Within DFT-PBEsol, a neutral F interstitial defect in hexagonal CrTaSe4 in No. 187 (supercell of 24 atoms) is found to have a DOS within ~0.4 eV of EF of 0.649 states/eV per atom, a spin polarisation near the Fermi level of 18.89 %, a net spin magnetization integrated over the cell of 7.596 Bohr magnetons and a highest spin magnetic moment among all atomic sites of 2.487 Bohr magnetons.

A neutral Se monovacancy (next to 3 Mg and 1 Zn) in trigonal MgZn3S2Se2 in No. 156 (32-site supercell, all Δμ = 0 relative to the elemental phases) was studied in DFT (LDA) (remark: doubtful: it includes the strain energy of another functional's geometry), where its formation energy equals 3.6 eV.

Within DFT-PBE, orthorhombic Ta2NbGe6 in No. 21 is found to have a cell length a of 5.004 Å, a unit-cell parameter b of 8.666 Å, a lattice parameter c of 6.806 Å, a density ρ of 10.02 g cm⁻³, an average distance from each atom to its closest neighbor of 2.683 Å and a min. internuclear distance of 2.678 Å.

orthorhombic TiWSi4 in No. 22 was studied in DFT-PBEsol, where its cell volume per atom equals 14 Å³/atom.

An isolated sheet of monoclinic Ga4TeSe3 in No. 8 (1L nanosheet) was studied in PBE+D3(BJ), where its calculated Eg^dir equals 1.623 eV.

Within RPBE, β1-Ni3Si (remark: doubtful) is found to have a DOS within ~0.2 eV of EF of 0.464 states/eV per atom.

Within r2SCAN+rVV10, a sheet of WMoS4 in Cm (1 layer) is found to have a conduction band minimum below the vacuum level of 4.1 eV.

Within DFT-PBE, rhombohedral SnPt2Se6 in No. 148 (remark: doubtful: it includes the strain energy of another functional's geometry) is found to have a formation energy per atom of -0.4 eV per atom.

the rock-salt NbC (001) surface in No. 225 (17.9-Å-thick slab) was studied in DFT-PBE, where its workfunction equals 3.7 eV. When NbC (Fm-3m) is measured, the work function is 4.02 eV (298 K).

rhombohedral CdSnGe2Te2 in No. 160 was studied in PBE+D3(BJ), where its formation energy per atom equals 0.0 eV per atom.

the GaAs (110) surface (4.1-Å-thick slab) was studied in DFT-PBE, where its calculated electronic band gap equals 1.5 eV. As measured, bulk GaAs (F-43m) has a band gap of 1.42 eV (300 K, bulk).

Within DFT-PBEsol, N substituting for C in SrFeCO2 in P4/mmm (25% N) is found to have a cell length a of 3.949 Å, a lattice parameter c of 3.604 Å, a mean distance between the dopant and its 2 nearest neighbours of 1.827 Å and a relative change in mean atomic volume of -1.311 %.

A neutral B monovacancy (site 2 of 4) in monoclinic AlB4P5 in No. 8 (supercell of 30 atoms) was studied in PW91, where its calculated HOMO-LUMO gap equals 0.000 eV.

Within DFT-PBE, cubic ZnIn2S4 in No. 227 is found to have a cell volume per atom of 22 Å³/atom. When it is measured, the volume is 21.21 Å³/atom (diffraction).

tetragonal Ag4CaCdN2I2 in No. 139 was studied in DFT-PBE, where its DOS within ~0.4 eV of EF equals 0.039 states/eV per atom, its polycrystalline shear modulus in the Voigt-Reuss-Hill approximation equals 14.22 GPa, its Young's modulus (Voigt–Reuss–Hill average) equals 39.65 GPa and its maximum zone-centre vibrational frequency of the computational cell equals 397.7 cm^-1.

Within DFT-PBEsol, K3Li in Fm-3m is found to have a density ρ of 0.937 g cm⁻³, an average distance from each atom to its closest neighbor of 4.151 Å, a cell length a of 9.586 Å, an avg. distance from K to its 8 NNs of 4.151 Å and an avg. distance from Li to its 8 NNs of 4.151 Å.